## cubic ordered Ga0.25Al0.75N (space group P-43m, #215), under 5 GPa pressure
r2SCAN meta-GGA results
computed minimum direct band gap: 4.030 eV
measured: Ga0.25Al0.75N (alloy, P63mc): band gap = 5.2 eV (film, doped, 295 K, photoluminescence)